First-principles data

HfTaNb4N6 (P-6m2, #187); r2SCAN meta-GGA; resistivity at 300 K 35.2 μΩ cm
Ti4WRu3 (I4/mmm, #139); SCAN; volume 14.6 Å³ per atom
aluminum antimonide, -0.75% biaxial strain in the (110) plane; GGA-PBEsol (remark: without LO-TO splitting); highest zone-center phonon frequency 317 cm⁻¹ [experiment: unstrained AlSb (F-43m): highest zone-centre phonon 319 cm⁻¹ (infrared reststrahlen reflectivity)]
Co4PtNi (P6/mmm, #191); EAM (force field); volume 11.5 Å³ per atom
GaAl5N6 (P31m, #157); GGA-PBEsol (remark: without LO-TO splitting); highest zone-center phonon frequency 723 cm⁻¹
TaRuAs (F-43m), +3% biaxial strain in the (111) plane, other dimensions held; HSE06 hybrid DFT; calculated band gap 0.89 eV
Y2ZnIn (P4/mmm), +2.4% uniaxial strain along [001]; MS0; density of states within about 0.2 eV of the Fermi level 0.688 states/eV per atom; mean Fermi velocity 3.645 10⁵ m/s; energy relative to the unstrained cell 2.370 meV/atom; uniaxial stress, positive in tension 1.417 GPa
Ca2SnTe3 (P-3m1, #164); GGA-PBEsol; elastic constant C13 31.73 GPa; elastic constant C33 66.22 GPa; elastic constant C44 36.43 GPa; Poisson's ratio (Hill average) 0.254; longitudinal speed of sound in a polycrystal 3.832 km/s; transverse speed of sound in a polycrystal 2.202 km/s
MgLaZnIn (F-43m); r2SCAN meta-GGA; density 5.814 g/cm³; mean distance to the nearest neighbour 3.170 Å; lattice constant a 7.321 Å; mean distance from the Mg site to its 8 nearest neighbours 3.170 Å
Sc2In2YN5 (R-3m); GGA-PBEsol (remark: doubtful); static dielectric constant 48.7
Hf2Ta3NbC6 (P-3m1, #164); MS1; density of states within about 0.4 eV of the Fermi level 0.277 states/eV per atom
NaTlBa2Br6 (R3, #146); GGA-PBEsol; calculated smallest direct gap 4.002 eV
CoNi3 (R-3m, #166), +2.4% biaxial strain in the (0001) plane, other dimensions held; MACE-MPA-0 (machine-learned potential); lowest optical phonon at the zone centre (negative if imaginary) 101.6 cm⁻¹
Zr2NiPb (P2_1/m, #11), on the lattice of Zr2NiGe; r2SCAN meta-GGA; density of states within about 0.2 eV of the Fermi level 0.848 states/eV per atom
CaMgZn2In (I-4m2, #119); PET-MAD-S 1.6 (machine-learned potential) (remark: without LO-TO splitting); highest zone-center phonon frequency 241 cm⁻¹
Cd2Zn2S3Te (R3m, #160), -2% biaxial strain in the (0001) plane; GGA-PBEsol (remark: without LO-TO splitting); highest zone-center phonon frequency 331 cm⁻¹
Sr3AlO4F (I4/mcm, #140); r2SCAN+D3(BJ)-ATM; lowest optical phonon at the zone centre (negative if imaginary) 79.31 cm⁻¹; mean electronic relative permittivity 3.199; long-wavelength refractive index (mean over directions) 1.789; birefringence (extraordinary less ordinary index) -0.007
ZrV2N (P4/nmm, #129), on the lattice of ZrTa2N; GGA-PBEsol; density of states within about 0.2 eV of the Fermi level 0.968 states/eV per atom
Be3ZnS2Se2 (R3m), -1.5% biaxial strain in the (0001) plane; r2SCAN meta-GGA; strain normal to the (0001) plane 0.655 %
BaFeCoP2 (I-4m2); GGA-PBEsol (remark: without LO-TO splitting); highest zone-center phonon frequency 419 cm⁻¹
InAl4Sb5 (I-4m2), -1.6% biaxial strain in the (001) plane; DFT-LDA; calculated smallest direct gap 1.071 eV
GePb2Te3 (P-3m1, #164); CAM-B3LYP; calculated smallest direct gap 3.337 eV
Li4Mg3ZnAs4 (P-43m, #215); r2SCAN meta-GGA; hole mass (harmonic mean over directions) 0.285 m_e; energy of mixing from LiMgAs and LiZnAs in the F-43m structure 11.75 meV/atom
Zr2P2O (C2/m, #12), -3% biaxial strain in the (100) plane; r2SCAN meta-GGA; lattice constant a 11.68 Å; lattice constant b 5.078 Å; lattice constant c 6.896 Å; density 4.763 g/cm³; mean distance to the nearest neighbour 2.251 Å; shortest distance from O to its first shell of neighbours 2.038 Å